| formula | symmetry | experimental value | functional | volume [Å³/atom] |
|---|---|---|---|---|
| Li$_{2}$CoSi$_{2}$O$_{6}$ | Fdd2 | - | r2SCAN+U | 11.2 |
| Ce$_{5}$CuSn$_{3}$ | P6$_{3}$/mcm | - | DFT-r2SCAN | 29.2 |
| CaPt$_{6}$Ga$_{4}$ | P-6m2 | - | DFT-r2SCAN | 16.4 |
| Na$_{2}$HgIn$_{2}$Br$_{6}$ | C2/m | - | r2SCAN+rVV10 | 33.0 |
| Ag$_{2}$NbVS$_{4}$ | P-6m2 | - | DFT-r2SCAN | 18.4 |
| FrTi$_{2}$Cl$_{7}$ | P2$_{1}$/m | - | r2SCAN+U+rVV10 | 27.0 |
| ZrTi$_{4}$Co$_{5}$ | P4/mmm | - | DFT-r2SCAN | 13.9 |
| Cs$_{3}$Tl$_{2}$AgBr$_{9}$ | P-3m1 | - | r2SCAN+rVV10 | 34.8 |
| Ag$_{2}$FeCrO$_{4}$ | P-3m1 | - | r2SCAN+U | 12.2 |
| Ti$_{3}$Pt$_{2}$Si$_{3}$ | Cmcm | - | DFT-r2SCAN | 15.0 |
| Ba$_{4}$AsI$_{5}$ | C2/m | - | r2SCAN+rVV10 | 47.5 |
| C$_{8}$H$_{8}$N$_{18}$O$_{8}$ | P-1 | volume 10.31 Å³/atom (85 K, diffraction) | r2SCAN+rVV10 | 9.8 |
| Fe$_{3}$O$_{4}$ (ferroferric oxide) | P2/m | Fe3O4 (Fd-3m): volume 10.57 Å³/atom (diffraction) | r2SCAN+U | 10.8 |
| Na$_{6}$MnBr$_{6}$Cl$_{2}$ | Fm-3m | - | r2SCAN+U+rVV10 | 25.6 |
| CsK$_{2}$InBr$_{4}$ | P2/m | - | r2SCAN+rVV10 | 38.0 |
| CsK$_{2}$TaO$_{4}$ | I-42m | - | DFT-r2SCAN | 21.6 |